Lu2Si2O7 in C2/m, +2.4% uniaxial strain along [100], other dimensions held by PBEsol -> theoretical minimum direct band gap 4.484 eV [experiment: unstrained Lu2Si2O7 (C2/m): optical gap 7.15 eV (10 K, exciton peak in synchrotron VUV luminescence excitation)]
rock salt SrSe in Fm-3m, no. 225, ε_biax = +3% in the (001) plane by PBE0 -> theoretical minimum direct band gap 4.272 eV [experiment: unstrained SrSe (NaCl structure, Fm-3m): smallest direct gap 4.47 eV (2 K, at X)]
Ga2PAs in P3m1, no. 156, ε_biax = +2.4% in the (0001) plane by HSE06@PBE -> theoretical minimum direct band gap 1.211 eV [experiment: GaP0.5As0.5 (alloy, F-43m): smallest direct gap 2.04 eV (polycrystal, 1e+17 carriers per cm³, 300 K, electroreflectance)]
Mg2AsI in R3m, no. 160 by PBEsol -> theoretical minimum direct band gap 0.672 eV
ferroelectric LiNbO3 in R3c by PBE -> theoretical minimum direct band gap 3.559 eV [experiment: smallest direct gap 3.9 eV (single crystal, 298 K, direct transition)]
NaBiZr2O6 in P4/mmm by WC -> theoretical minimum direct band gap 2.371 eV
tin selenide SnSe2 in I-42d, no. 122 by HSE06@PBE -> theoretical minimum direct band gap 2.077 eV [experiment: SnSe2 (phase not stated): smallest direct gap 1.97 eV (single crystal, 77 K, allowed direct transitions, n-type, optical absorption)]
yttrium aluminum nitride YAl4N5 in C2/m, no. 12 by r²SCANh -> theoretical minimum direct band gap 3.418 eV
ZnB2I8 in P-3m1, no. 164 by PBE+D3(BJ) -> theoretical minimum direct band gap 0.457 eV
rutile TiO2 in P42/mnm by LDA -> theoretical minimum direct band gap 1.853 eV [experiment: smallest direct gap 3.2 eV (rutile)]
AuBr in P42/ncm, +2% uniaxial strain along [100], other dimensions held by HSE06@PBE -> theoretical minimum direct band gap 2.459 eV
molybdenum tungsten telluride MoW3Te8 in Imm2, no. 44, uniaxial strain ∥ [001]: -0.75% by r²SCAN -> theoretical minimum direct band gap 1.039 eV
gallium indium nitride GaInN2 in R-3m, no. 166 by PBEsol -> theoretical minimum direct band gap 0.609 eV [experiment: In0.5Ga0.5N (alloy, wurtzite, P63mc): band gap 1.75 eV (film, 295 K, optical absorption)]
ZrSSe in P3m1, no. 156, under uniaxial strain of +2.4% in the [11-20] direction, other dimensions fixed by HSE06 -> theoretical minimum direct band gap 1.872 eV
gallium aluminum oxide GaAlO3 in I4/mcm, no. 140, external pressure of 16 GPa by HSE06@PBE -> theoretical minimum direct band gap 1.834 eV [experiment: GaAlO3 (alloy, R-3c): band gap 6.45 eV (film, XPS energy-loss onset)]
lutetium zinc sulfide Lu2ZnS4 in Fd-3m, no. 227, in the Lu2CdS4 lattice by LAK -> theoretical minimum direct band gap 1.633 eV [experiment: unstrained Lu2ZnS4 (olivine type, Pnma): band gap 3.7 eV]